DFT results

BaLaCrTiO6 (Pmma) by r2SCAN+U shifted to the HSE06 gap → RI (long-wavelength limit) 2.27, optical permittivity ε_opt 5.15, refractive index at 589 nm 2.36, birefringence Δn at long wavelengths 0.021, birefringence at 589 nm 0.035, photon energy at which the direct absorption coefficient reaches 1 μm⁻¹ 2.98 eV
BaGeRuO5 (C2/c) by r2SCAN shifted to the HSE06 gap → RI (long-wavelength limit) 2.40, optical permittivity ε_opt 5.78, refractive index at 589 nm 2.80, birefringence Δn at long wavelengths 0.880, birefringence at 589 nm 1.540, photon energy at which the direct absorption coefficient reaches 1 μm⁻¹ 2.30 eV
CeTeO5 (C2/c) by r2SCAN shifted to the HSE06 gap → RI (long-wavelength limit) 2.06, optical permittivity ε_opt 4.25, refractive index at 589 nm 2.14, birefringence Δn at long wavelengths 0.211, birefringence at 589 nm 0.253, reciprocal dispersive power 16
Rb2HgBrCl3 (Immm) by r2SCAN+rVV10 shifted to the HSE06 gap → RI (long-wavelength limit) 1.79, optical permittivity ε_opt 3.20, refractive index at 589 nm 1.85, birefringence Δn at long wavelengths 0.077, birefringence at 589 nm 0.108, photon energy at which the direct absorption coefficient reaches 1 μm⁻¹ 3.63 eV
ZnC2H6 (P21/c) by r2SCAN+rVV10 shifted to the HSE06 gap → RI (long-wavelength limit) 1.71, optical permittivity ε_opt 2.92, refractive index at 589 nm 1.74, birefringence Δn at long wavelengths 0.087, birefringence at 589 nm 0.098, reciprocal dispersive power 33
Cu6Zn3Sn3Se4S8 (Cm) by r2SCAN shifted to the HSE06 gap → RI (long-wavelength limit) 2.93, optical permittivity ε_opt 8.60, refractive index at 589 nm 3.13, birefringence Δn at long wavelengths 0.147, birefringence at 589 nm 0.455, photon energy at which the direct absorption coefficient reaches 1 μm⁻¹ 0.96 eV
SnVSbO6 (P42nm) by r2SCAN+U shifted to the HSE06 gap → RI (long-wavelength limit) 2.02, optical permittivity ε_opt 4.10, refractive index at 589 nm 2.07, birefringence Δn at long wavelengths 0.111, birefringence at 589 nm 0.120, photon energy at which the direct absorption coefficient reaches 1 μm⁻¹ 2.94 eV
dysprosium titanate (Dy2Ti2O7) (Fd-3m) by r2SCAN shifted to the HSE06 gap (remark: 4f levels left out) → RI (long-wavelength limit) 2.19, optical permittivity ε_opt 4.79, refractive index at 589 nm 2.25, reciprocal dispersive power 24, photon energy at which the direct absorption coefficient reaches 1 μm⁻¹ 4.50 eV, calculated onset–gap separation (E_onset − E_gap) 0.02 eV [measured: electronic permittivity = 5 (parameter of oscillator fit to infrared reflectivity)]
C12H9NO3 (P-1) by r2SCAN+rVV10 shifted to the HSE06 gap → RI (long-wavelength limit) 1.95, optical permittivity ε_opt 3.81, refractive index at 589 nm 2.09, birefringence Δn at long wavelengths 0.918, birefringence at 589 nm 1.129, photon energy at which the direct absorption coefficient reaches 1 μm⁻¹ 2.53 eV
C15H13N5O (P-1) by r2SCAN+rVV10 shifted to the HSE06 gap → RI (long-wavelength limit) 1.75, optical permittivity ε_opt 3.06, refractive index at 589 nm 1.78, birefringence Δn at long wavelengths 0.136, birefringence at 589 nm 0.151, reciprocal dispersive power 32
anatase TiO2 (I41/amd) by r2SCAN shifted to the HSE06 gap → RI (long-wavelength limit) 2.30, optical permittivity ε_opt 5.28, refractive index at 589 nm 2.39, birefringence Δn at long wavelengths 0.039, birefringence at 589 nm 0.054, reciprocal dispersive power 19 [measured: refractive index = 2.49 (anatase, at 589 nm, bulk), electronic permittivity = 6.25 (anatase, single crystal, from square of refractive index), size of the birefringence = 0.073 (anatase, at 589 nm)]
BaB2Se4 (Cc) by r2SCAN+rVV10 shifted to the HSE06 gap → RI (long-wavelength limit) 2.36, optical permittivity ε_opt 5.58, refractive index at 589 nm 2.49, birefringence Δn at long wavelengths 0.130, birefringence at 589 nm 0.144, reciprocal dispersive power 13
C12H8O4 (P-1) by r2SCAN+rVV10 shifted to the HSE06 gap → RI (long-wavelength limit) 1.93, optical permittivity ε_opt 3.73, refractive index at 589 nm 2.05, birefringence Δn at long wavelengths 0.733, birefringence at 589 nm 0.906, reciprocal dispersive power 9.1
Li3HoEr2Te6 (C2/m) by r2SCAN+rVV10 shifted to the HSE06 gap → RI (long-wavelength limit) 2.76, optical permittivity ε_opt 7.61, refractive index at 589 nm 3.12, birefringence Δn at long wavelengths 0.136, birefringence at 589 nm 0.261, photon energy at which the direct absorption coefficient reaches 1 μm⁻¹ 2.88 eV
Cs3IF2 (Immm) by r2SCAN+rVV10 shifted to the HSE06 gap → RI (long-wavelength limit) 1.63, optical permittivity ε_opt 2.66, refractive index at 589 nm 1.66, birefringence Δn at long wavelengths 0.018, birefringence at 589 nm 0.020, reciprocal dispersive power 37
KSrFeBr5 (C2/c) by r2SCAN+U+rVV10 shifted to the HSE06 gap → RI (long-wavelength limit) 1.71, optical permittivity ε_opt 2.92, refractive index at 589 nm 1.74, birefringence Δn at long wavelengths 0.014, birefringence at 589 nm 0.016, reciprocal dispersive power 30
potassium hexachloromanganate(IV) (K2MnCl6) (Fm-3m) by r2SCAN+U shifted to the HSE06 gap → RI (long-wavelength limit) 1.97, optical permittivity ε_opt 3.87, refractive index at 589 nm 2.20, photon energy at which the direct absorption coefficient reaches 1 μm⁻¹ 2.44 eV, calculated onset–gap separation (E_onset − E_gap) 0.44 eV, photon energy at which the direct absorption coefficient reaches 10 μm⁻¹ 2.69 eV
Yb2Co(SO4)2(TeO3)2 (P-1) by r2SCAN+U shifted to the HSE06 gap → RI (long-wavelength limit) 1.73, optical permittivity ε_opt 3.00, refractive index at 589 nm 1.76, birefringence Δn at long wavelengths 0.081, birefringence at 589 nm 0.092, reciprocal dispersive power 33
BiFe2ScO6 (R3) by r2SCAN+U shifted to the HSE06 gap → RI (long-wavelength limit) 2.37, optical permittivity ε_opt 5.60, refractive index at 589 nm 2.49, birefringence Δn at long wavelengths 0.072, birefringence at 589 nm 0.089, reciprocal dispersive power 13
K2LiCrBr6 (P-3m1) by r2SCAN+U+rVV10 shifted to the HSE06 gap → RI (long-wavelength limit) 1.87, optical permittivity ε_opt 3.49, refractive index at 589 nm 1.94, birefringence Δn at long wavelengths 0.010, birefringence at 589 nm 0.017, reciprocal dispersive power 15
cobalt niobate (CoNb2O6) (C2/m) by r2SCAN+U shifted to the HSE06 gap → RI (long-wavelength limit) 2.37, optical permittivity ε_opt 5.60, refractive index at 589 nm 2.49, birefringence Δn at long wavelengths 0.281, birefringence at 589 nm 0.328, reciprocal dispersive power 14
Cs3RhF7 (P4/mbm) by r2SCAN shifted to the HSE06 gap → RI (long-wavelength limit) 1.60, optical permittivity ε_opt 2.55, refractive index at 589 nm 1.62, birefringence Δn at long wavelengths 0.001, birefringence at 589 nm 0.001, photon energy at which the direct absorption coefficient reaches 1 μm⁻¹ 4.84 eV
NaCuZr2F11 (P-1) by r2SCAN shifted to the HSE06 gap → RI (long-wavelength limit) 1.45, optical permittivity ε_opt 2.10, refractive index at 589 nm 1.46, birefringence Δn at long wavelengths 0.033, birefringence at 589 nm 0.034, reciprocal dispersive power 93
Cs3WCl2F6 (C2/m) by r2SCAN+U shifted to the HSE06 gap → RI (long-wavelength limit) 1.52, optical permittivity ε_opt 2.31, refractive index at 589 nm 1.54, birefringence Δn at long wavelengths 0.008, birefringence at 589 nm 0.009, photon energy at which the direct absorption coefficient reaches 1 μm⁻¹ 5.18 eV